Calculated properties

According to CHGNet 0.3.0 (machine-learned potential), W2MoSi6 in C222, No. 21 ((001)-plane biaxial strain: +3%) has a strain energy per atom of 10.54 meV/atom and an average in-plane stress (tensile positive) of 4.555 GPa.
At the DFT-PBE level, Ti3CN2 in P-3m1 (-0.8% biaxial strain in the (0001) plane) shows a cell length a of 3.001 Å, a unit cell dimension c of 7.445 Å, a ρ_calc of 5.251 g/cc, a mean distance to the closest neighbouring atom of 2.120 Å, a minimum first-shell distance around Ti of 2.116 Å and a longest Ti–X distance (X = first-shell neighbor) of 2.153 Å.
According to PET-OMat-S (machine-learned potential), Sr3Ti2HfO9 in P4/mmm, No. 123 ((001)-plane biaxial strain: +0.75%) has a strain energy per atom of 1.617 meV/atom and an average in-plane stress (tensile positive) of 2.596 GPa.
At the DFT-PBE level, GeSiO4 in I-4, No. 82 ((110)-plane biaxial strain: +1.5%) shows a unit cell dimension c of 7.631 Å, a ρ_calc of 2.809 g/cc, a mean distance to the closest neighbouring atom of 1.669 Å, a minimum first-shell distance around Ge of 1.772 Å, a longest Ge–X distance (X = first-shell neighbor) of 1.772 Å and a (110) out-of-plane strain of -0.912 %.
At the PBE+D3(BJ) level, ZnSiN2 in R3m, No. 160 (pressure: 9 GPa) (remark: doubtful) shows a static dielectric constant κ of 10.0.
According to MACE-MPA-0 (machine-learned potential), TiTaSiGe in Pmmm, No. 47 ((001)-plane biaxial strain: -2%) has a mean atomic volume of 15.7 Å^3/atom.
At the PBE+D3 level, MgHgS2 in R3m, No. 160 ([11-20] axis strained uniaxially by -2.4%) (remark: without LO-TO splitting) shows a highest Γ-point phonon frequency of 349 cm^-1.
According to DFT-PBE, BaFe2HfO6 in R3, No. 146 has a ΔE_f of -2.20 eV/atom.
At the DFT-PBE level, InAlO3 in C2/m (remark: doubtful) shows a harmonic mean of the directional hole effective masses of 0.837 m0.
At the DFT-r2SCAN level, Li2MnO2F in Cc (-2% biaxial strain in the (001) plane) shows a largest local magnetic moment (spin contribution) of 3.318 μB.
At the Tersoff (force field) level, a two-dimensional structure of BN (uniaxial strain of +2.4% parallel to the shortest primitive vector, no Poisson relaxation) shows a strain energy per atom of 13.04 meV/atom and a 2D uniaxial stress σ (positive in tension) of 6.339 N/m.
At the PBE+D4 level, a two-dimensional structure of Bi2InSbTe6 (remark: doubtful) shows a harmonic mean of the directional hole effective masses of 0.304 m0.
According to Stillinger-Weber (force field), Cd6SSe5 in R3 has an elastic modulus C44 of 30.34 GPa, a Poisson's ratio ν_H in the Hill approximation of 0.250, a polycrystalline longitudinal elastic wave velocity v_l of 4.190 km s⁻¹, a transverse wave speed c_T in a polycrystalline solid of 2.418 km s⁻¹ and an elastic Debye temperature θ_D of 265.8 K.
At the DFT (LDA) level, rhombohedral LaAlO3 in R-3c (+2.4% uniaxial strain along [1-100]) shows a strain energy per atom of 5.271 meV/atom and a uniaxial stress σ (positive in tension) of 7.276 GPa.
At the PBE+D3(BJ) level, fluorite-type SrCl2 in Fm-3m shows an orientationally averaged electronic relative permittivity ε_r,∞ of 2.877, a n_avg (long-wavelength limit, mean over directions) of 1.696 and a double refraction (n_e − n_o) of 0.000. In the lab, it shows an electronic permittivity of 2.72 (fluorite, low temperature) and a refractive index of 1.65 (at 589 nm).
At the DFT-r2SCAN level, Cd2ZnSe3 in I-4m2, No. 119 ((001)-plane biaxial strain: +1%) shows a harmonic mean of the directional hole effective masses of 0.254 m0, a strain energy per atom of 0.774 meV/atom and an average in-plane stress (tensile positive) of 0.527 GPa.
According to DFT-r2SCAN, Nb3MoS5Se3 in Cm, No. 8 (remark: doubtful) has a density of states N(E) averaged over approximately E_F ± 0.4 eV of 0.565 states/eV per atom.
At the PBE0@PBE level, rocksalt SrSe in Fm-3m, No. 225 shows a computed band gap of 3.86 eV. As measured, it has an optical gap of 3.73 eV (NaCl type, 300 K, absorption edge).
At the GFN1-xTB (tight binding) level, Ga5As4Sb in R3m, No. 160 (biaxially strained by -3% in the (10-10) plane, cell otherwise fixed) shows a strain energy per atom of 20.30 meV/atom and an average in-plane stress (tensile positive) of -4.667 GPa.
At the PBE0@PBE level, zincblende GaP shows a computed smallest direct gap of 3.151 eV. In the lab, it shows a smallest direct gap of 2.88 eV (0 K, optical absorption).
According to DFT-r2SCAN, hexagonal WSi2 in P6222 (-1.5% biaxial strain in the (0001) plane) has a mean atomic volume of 13.0 Å^3/atom. Measurements on unstrained WSi2 (I4/mmm) find a volume of 13.48 Å³/atom (diffraction).
According to DFT-r2SCAN, LaMnSi in P4/nmm has a net spin moment of 0.62 μB per atom. In experiments on it, the saturation moment per atom is 0.08 μB (PbFCl type).
According to DFT-r2SCAN, BaCdAsF in P4/nmm (+3% uniaxial strain along [001]) has a harmonic mean of the directional hole effective masses of 0.419 m0, a strain energy per atom of 4.402 meV/atom and a uniaxial stress σ (positive in tension) of 1.514 GPa.
According to DFT-PBEsol, Hf3Nb2Cr3N8 in Pm, No. 6 (biaxially strained by +4.5% in the (100) plane, cell otherwise fixed) has a density of states N(E) averaged over approximately E_F ± 0.4 eV of 0.385 states/eV per atom, a spin polarization ratio near the Fermi energy of 3.72 %, a largest local magnetic moment (spin contribution) of 2.199 μB, a strain energy per atom of 75.60 meV/atom and an average in-plane stress (tensile positive) of 23.16 GPa.